Calculations on LiLuNiSi (space group No. 216) with DFT-PBEsol yield a stiffness matrix element C44 of 66.41 GPa, an isotropic Poisson ratio (VRH) of 0.262, a longitudinal sound speed in the polycrystalline material of 4.954 km s⁻¹, a polycrystalline transverse sound velocity of 2.813 km s⁻¹ and an elastic-constant Debye temperature TD of 387.4 K.
When unstrained KNbO3 (P4mm) is measured, the volume is 12.98 Å³/atom (diffraction). With DFT-r2SCAN, we obtain for cubic KNbO₃ (-1% uniaxial strain along [001]) a volume per atom of 12.7 Å³/atom.
With optB88-vdW, we obtain for FeIr₂Zn (space group No. 123) (+1% biaxial strain in the (001) plane) an electronic density of states near the Fermi level (within about 0.4 eV) of 0.852 states/eV per atom and a largest local spin magnetic moment μ_spin of 2.386 Bohr magnetons.
Calculations on Fr2PtF6 (space group Fm-3m) with DFT-PBEsol yield a strong-absorption onset (α = 10 μm⁻¹) of 5.079 eV, an optical reflectance for 589 nm light of 6.954 %, a refractive index at 589 nm of 1.716, a k at 589 nm of 0.000, a refractive index at 193 nm of 3.317 and a k at 193 nm of 1.544.
With GW (G0W0@PBE), we obtain for CdCu (space group No. 123) an electronic density of states near the Fermi level (within about 0.2 eV) of 0.248 states/eV per atom and a Fermi-surface average of vF of 14.16 10⁵ m/s.
With r2SCAN+rVV10, we obtain for alpha-Ta an electronic density of states near the Fermi level (within about 0.2 eV) of 1.272 states/eV per atom and a Fermi-surface average of vF of 6.166 10⁵ m/s.
Calculations on Sr₂NbN₃ (space group No. 15) (+2% biaxial strain in the (001) plane, other dimensions held) with DFT-r2SCAN yield a calculated smallest direct gap of 2.755 eV.
With DFT-r2SCAN, we obtain for CeNi (space group No. 63) an electronic density of states near the Fermi level (within about 0.2 eV) of 2.012 states/eV per atom and a Fermi-surface average of vF of 1.652 10⁵ m/s.
With PET-OMat-S (machine-learned potential), we obtain for Sc4NiPt2Au (space group R-3m) a heat of formation of -0.94 eV atom⁻¹.
With DFT-r2SCAN, we obtain for In₄NP₂Sb (space group No. 156) a volume per atom of 25.1 Å³/atom.
With MACE-MPA-0 (machine-learned potential), we obtain for Li₃CeSb₂ (space group No. 164) (+3.6% shear strain between [11-20] and [1-100]) a strain-induced change in total energy of 3.062 meV per atom and a τ of 1.226 GPa.
Calculations on ZrCr₂Ge₂ (space group No. 139) (at 7.5 GPa) with optB86b-vdW yield an electronic density of states near the Fermi level (within about 0.2 eV) of 0.748 states/eV per atom and a largest local spin magnetic moment μ_spin of 1.453 Bohr magnetons.
Experiment gives unstrained ZrMo2O8 (C2/c) a volume of 13.00 Å³/atom (diffraction). With r2SCAN+D3(BJ), we obtain for ZrMo2O8 (space group P-3m1) (+1% uniaxial strain along [1-100]) (remark: doubtful: it relaxed to a cell whose proportions differ from the given one's by over 8%) a volume per atom of 15.5 Å³/atom.
With DFT-HSE06, we obtain for Mg14Si5O24 (space group Pbam) (+1% biaxial strain in the (001) plane) a d_max from Mg to its first coordination shell of 2.261 Å and a strain component in the direction normal to (001) of -0.534 %.
With SCAN, we obtain for ordered Ba₀.₅Ca₀.₅Mg₂As₂ (space group No. 65) a strong-absorption onset (α = 10 μm⁻¹) of 2.203 eV, an optical reflectance for 589 nm light of 36.67 %, a refractive index at 589 nm of 4.046, a k at 589 nm of 0.305, a refractive index at 193 nm of 1.205 and a k at 193 nm of 2.204.
Calculations on HfZrNiCo (space group No. 216) with DFT-r2SCAN (remark: doubtful: a missing or small moment may come from starting with too little spin, or none) yield an electronic density of states near the Fermi level (within about 0.2 eV) of 0.953 states/eV per atom, a Fermi-surface average of vF of 3.670 10⁵ m/s, a Voigt–Reuss–Hill shear modulus of 42.99 GPa, a modulus of elasticity (Hill average) of 118.4 GPa, a stiffness matrix element C11 of 217.5 GPa and a stiffness matrix element C12 of 133.0 GPa.
With v2-sregTM, we obtain for Ca₄Au₂O (space group No. 11) a calculated bandgap of 0.00 eV.
Calculations on NaLiZnS₂ (space group No. 156) with DFT-HSE06 yield a heat of formation of -1.19 eV atom⁻¹.
With MACE-MPA-0 (machine-learned potential), we obtain for NbW₆Al (space group No. 123) a volume per atom of 16.1 Å³/atom.
With DFT-HSE06, we obtain for a 2D slab of HfSnSSe₃ a calculated bandgap of 0.53 eV.
With TASK, we obtain for AuSnSb (space group F-43m) (remark: doubtful) an electronic density of states near the Fermi level (within about 0.2 eV) of 0.264 states/eV per atom.
With DFT-r2SCAN, we obtain for AgIn (space group No. 191) a heat of formation of -0.02 eV atom⁻¹.
Calculations on CsCuF3 (space group P4/mbm) with DFT-PBEsol yield a total magnetic moment per atom of 0.04 μB/atom.
Calculations on ordered AlSe₀.₅S₀.₅ (space group No. 10) with AM05 yield a harmonic average of the effective mass of holes over crystal directions of 1.025 m_e.
With mBEEF, we obtain for Sc2IrAgAl4 (space group Amm2) an electronic density of states near the Fermi level (within about 0.2 eV) of 0.411 states/eV per atom.
With SevenNet-l3i5 (machine-learned potential), we obtain for Ru₄Au₅ (space group No. 139) a stiffness matrix element C44 of 32.08 GPa, an isotropic Poisson ratio (VRH) of 0.418, a longitudinal sound speed in the polycrystalline material of 3.592 km s⁻¹, a polycrystalline transverse sound velocity of 1.347 km s⁻¹ and an elastic-constant Debye temperature TD of 178.2 K.
With DFT-PBEsol, we obtain for Sc₂CuC₂ (space group No. 12) (-3% uniaxial strain along [001], other dimensions held) a calculated bandgap of 0.00 eV.
Measurements on YAl3B4O12 (R32) find an optical gap of 7.5 eV (ultraviolet transmission cutoff). Calculations on huntite-type YAl₃B₄O₁₂ with HSE12s yield a calculated bandgap of 7.79 eV.
With DFT-PBEsol, we obtain for In4AlAs5 (space group Cm) (+0.75% biaxial strain in the (100) plane) a volume per atom of 27.3 Å³/atom.
Calculations on LaVGeN (space group No. 129) with PET-OMat-S (machine-learned potential) yield a volume per atom of 17.1 Å³/atom.
Calculations on La₂ZrSn₂ (space group No. 71) with OFR2 yield an electronic density of states near the Fermi level (within about 0.2 eV) of 0.977 states/eV per atom.
With DFT-PBEsol, we obtain for Pt₂NiZn (space group No. 139) (no spin) a total energy minus that of the run with ferromagnetic starting moments of 36.70 meV per Ni atom.